Computed values

Crystal & Space group & System & Functional & Remark & Atomic volume [A^3/atom] & observed \\
\hline
S6 Se1 Te1 Zn8 & Pm & - & PET-OMAD-S (machine-learned potential) & - & 20.6 & - \\
Ge2 Ir1 Ni2 W1 & P4mm & - & DFT (r2SCAN) & - & 13.4 & - \\
Ga3Al2As5 & I-4m2 & -1% biaxial strain in the (001) plane & PET-MAD-S 1.6 (machine-learned potential) & - & 22.6 & - \\
Co3 Ir1 Ni4 & P4/mmm & - & DFT (r2SCAN) & - & 11.3 & - \\
Mg3Hg5S8 & R3m & - & DFT (PBEsol) & - & 24.4 & - \\
orthorhombic strontium molybdate(IV) & - & - & HSE03 & - & 12.4 & - \\
Zr2TiCu3 & P4/mmm & - & r²SCAN+rVV10 & - & 16.2 & - \\
S3 Sc4 Se1 & Cmmm & - & DFT (r2SCAN) & - & 18.5 & - \\
Ge6 Si1 Sn5 & P3m1 & (0001)-plane biaxial strain: -3% & PET-OMAD-S (machine-learned potential) & - & 26.2 & - \\
lanthanum chromite & R3̄c & - & DFT (r2SCAN) & - & 11.7 & volume 11.79 Å³/atom (diffraction) \\
Cs4Rb4ZnHgBi4 & C2/m & at 0.5 GPa & r²SCAN+D3(BJ) & - & 50.6 & - \\
Ni1 Pd2 Si4 & C2/m & uniaxial [100] strain of +1.6% & MACE-MPA-0 (machine-learned potential) & - & 15.0 & - \\
C₂₂H₂₄O₄ & P1̄ & - & SevenNet-l3i5+D3(BJ) (machine-learned potential) & - & 9.2 & - \\
Ge1 O6 Si1 Sn1 & P1 & (010)-plane biaxial strain: +0.8% & rigid-ion Morse (force field) & - & 16.4 & - \\
Rb2TiClBr5 & I4mm & - & hybrid DFT (HSE06) & - & 33.3 & - \\
Ba1 Ir1 O6 Pt1 & P312 & (0001)-plane biaxial strain: +1% & DFT (LDA) & doubtful & 14.6 & - \\